Simulation summary

Crystal, Symmetry, System, Functional, Remark, Result, measured
lead tantalum germanide PbTaGe₂, "Pmm2, orthorhombic", -, AM05, -, ⟨vF⟩ 3.384 10⁵ m/s, -
antifluorite dimagnesium stannide, -, -, DFT (PBEsol), -, lowest Γ-point phonon frequency excluding acoustic modes (imaginary reported as negative) 190.6 1/cm, -
Ta-Nb-Co compound Ta₂NbCo₉, "P3̄m1, trigonal", -1% equibiaxial strain in (101̄0), DFT (PBE), -, c 6.229 Å; density 11.53 g/cm^3; avg. NN distance rNN 2.542 Å; smallest first-neighbour distance of tantalum 2.542 Å; distance from Ta to its farthest first-shell neighbor 2.575 Å; perpendicular strain ε⊥ along the (101̄0) normal 0.689 %, -
Ta₂W₃CN₄, "I4/mmm, tetragonal", -, PET-MAD-S 1.6 (machine-learned potential), -, ΔEf -0.38 eV per atom, -
magnesium tin nitride (MgSnN₂), "R3m, rhombohedral", uniaxial strain ε = +2% along [0001], DFT (PBE), without LO-TO splitting, highest phonon wavenumber at q = 0 (without LO–TO splitting) 637 1/cm, -
2H-gallium(III) antimonide, -, uniaxial strain ε = -1.5% along [112̄0], DFT (PBEsol), -, "total energy per atom referenced to zero strain 1.757 meV per atom; uniaxial stress (+ tensile, − compressive) -1.289 GPa", -
ScCu2AlO4, C2/m, -, SevenNet-l3i5+D3(BJ) (machine-learned potential), -, mean atomic volume 11.3 Å³ per atom, -
Sr2HfTiO6, Amm2, -, DFT (PBEsol), -, ΔEf -3.37 eV per atom, -
Ti-Zn compound TiZn, "Pm3̄m, cubic", using the MnZn cell parameters, DFT (PBEsol), -, computed bandgap energy 0.00 eV, -
TiSn₃S₇Te, "R3m, rhombohedral", +0.75% equibiaxial strain in (0001), DFT (PBE), -, perpendicular strain ε⊥ along the (0001) normal -0.457 %, -
Hf, Fm-3m, -, LAK, -, mean atomic volume 23.6 Å³ per atom, Hf (P63/mmc): volume = 22.38 Å³/atom (diffraction)
tritin tetranitride (Sn₃N₄), "P31c, trigonal", -, PET-MAD-S 1.6 (machine-learned potential), -, B0 119 GPa, "Sn3N4 (Fd-3m): bulk modulus = 158 GPa (powder, high-pressure X-ray diffraction in argon)"
sodium yttrium sulfide (NaYS₂), "R3̄m, rhombohedral", -, PET-MAD-S 1.6 (machine-learned potential), -, B0 49 GPa, -
Ni-Pd compound Ni₃Pd, "Cmmm, orthorhombic", -, DFT (LDA), -, mean atomic volume 11.4 Å³ per atom, -
Ir-Co compound IrCo, "R3̄m, rhombohedral", -0.75% equibiaxial strain in (0001), DFT (PBE), not the ground state, cell length a 2.644 Å; c 12.66 Å; density 16.32 g/cm^3; avg. NN distance rNN 2.605 Å; smallest first-neighbour distance of cobalt 2.605 Å; distance from Co to its farthest first-shell neighbor 2.644 Å, -
rubidium manganese cobalt fluoride Rb₄MnCo₃F₁₂, "Cmmm, orthorhombic", -, PBE+U, -, mean atomic volume 14.9 Å³ per atom, -
orthorhombic nickel monogermanide, -, uniaxial strain ε = +1.6% along [100], DFT (PBEsol), -, "N(E) within ~0.2 eV of EF 0.303 states/eV per atom; total energy per atom referenced to zero strain 1.567 meV per atom; uniaxial stress (+ tensile, − compressive) 2.284 GPa", -
NiAsVO₅, "C2/c, monoclinic", -, PBE+U, -, total magnetic moment per atom 0.50 μ_B/atom, -
B₂AsP, "R3m, rhombohedral", -, DFT (r2SCAN), -, cell length a 3.296 Å; c 32.30 Å; density 4.180 g/cm^3; avg. NN distance rNN 1.991 Å, -
zirconium platinum sulfide ZrPtS₄, "C2/m, monoclinic", uniaxial strain ε = +1.6% along [001], PET-OMAD-S+D3(BJ) (machine-learned potential), -, lowest Γ-point phonon frequency excluding acoustic modes (imaginary reported as negative) -99.09 1/cm, -
GaAlSb2, Cm, -, DFT (PBE), -, mean atomic volume 23.9 Å³ per atom, -
lanthanum nickel silicide LaNi₆Si₄, "P6̄m2, hexagonal", -, DFT (PBE), -, cell length a 6.663 Å; c 3.780 Å, -
spinel manganese(IV) oxide, -, -, DFT (LDA), -, ΔEf -1.82 eV per atom, "MnO2 (pyrolusite, β, P42/mnm): formation enthalpy = -520.03 kJ/mol"
Ru-Ni-Sn compound RuNi₃Sn₄, "R3, rhombohedral", -, RPBE, -, computed bandgap energy 0.00 eV, -